First-principles data

K2ScSbTe3S (space group Pm)
functional: DFT (PBEsol)
volume: 30.9 Å³ per atom

indium gallium selenide (In$_{3}$GaSe$_{4}$) (space group R3m), (0001) biaxial strain, ε = -1.5%
functional: rVV10
volume: 28.8 Å³ per atom

cobalt aluminum gallium germanide (Co$_{4}$Al$_{3}$GaGe$_{4}$) (space group I4mm)
functional: DFT (PBEsol)
volume: 13.9 Å³ per atom

Sr-La-Pt compound SrLaPt$_{4}$ (space group C2/m)
functional: vdW-DF2
volume: 25.7 Å³ per atom

Mg-Ti-Pt-Cu compound MgTiPtCu (space group F$\bar{4}$3m)
functional: WC
volume: 14.9 Å³ per atom

zinc germanide (ZnGe) (space group Cm)
functional: DFT (r2SCAN)
volume: 19.6 Å³ per atom

Pb$_{3}$CdSSe$_{3}$ (space group Imm2)
functional: r2SCAN+rVV10
volume: 26.9 Å³ per atom

yttrium scandium indium nitride (YSc$_{4}$InN$_{6}$) (space group Pm)
functional: DFT (r2SCAN)
volume: 12.1 Å³ per atom

Y-Pd-Hg compound Y$_{3}$PdHg$_{2}$ (space group P$\bar{3}$m1)
functional: hybrid DFT (HSE06)
volume: 24.2 Å³ per atom

CaAu2Si2 (space group I4/mmm)
functional: rSCAN
volume: 18.9 Å³ per atom
experiment: volume = 18.70 Å³/atom (diffraction)

PH2F3 (space group Cmcm), at 0.5 GPa
functional: optB88-vdW
volume: 10.6 Å³ per atom

Cs2LiInF6 (space group P-3m1)
functional: DFT (PBEsol)
volume: 18.2 Å³ per atom

magnesium zinc cadmium telluride (MgZnCd$_{2}$Te$_{4}$) (space group Pm)
functional: DFT (PBEsol)
volume: 32.4 Å³ per atom

SrZrO$_{3}$ (strontium zirconium oxide) (space group R$\bar{3}$c)
functional: r2SCAN-L
volume: 14.0 Å³ per atom
experiment: SrZrO3 (Pnma): volume = 13.79 Å³/atom (diffraction)

In3Al3Sb2As4 (space group P3m1), at 2 GPa
functional: hybrid DFT (HSE06)
volume: 26.9 Å³ per atom

CrB-type niobium monoboride, (001) biaxial strain, ε = -0.8%
functional: OFR2
volume: 11.2 Å³ per atom
experiment: unstrained NbB (Cmcm): volume = 11.39 Å³/atom (diffraction)

AlBPSb (space group P3m1), +2% biaxial strain in the (0001) plane
functional: DFT (PBEsol)
volume: 19.9 Å³ per atom

Ta3Pt4Cu (space group Pmmm)
functional: hybrid DFT (HSE06)
volume: 15.5 Å³ per atom

yttrium boride (YB) (space group Cmcm)
functional: r2SCAN+SOC
volume: 18.5 Å³ per atom

PbSiO$_{3}$ (lead(II) metasilicate) (space group Pm$\bar{3}$m), (001) biaxial strain, ε = -3%
functional: BLYP
volume: 10.9 Å³ per atom
experiment: unstrained PbSiO3 (P2/c): volume = 14.93 Å³/atom (diffraction)

indium aluminum antimonide (In$_{5}$AlSb$_{6}$) (space group R3)
functional: DFT (r2SCAN)
volume: 34.1 Å³ per atom

NaIn$_{2}$SbTe$_{2}$ (space group I$\bar{4}$m2)
functional: DFT (PBEsol)
volume: 37.0 Å³ per atom

In2Ga2PAs3 (space group R3m)
functional: DFT (r2SCAN)
volume: 24.9 Å³ per atom

InGa$_{2}$BP$_{4}$ (space group R3m)
functional: DFT (r2SCAN)
volume: 19.4 Å³ per atom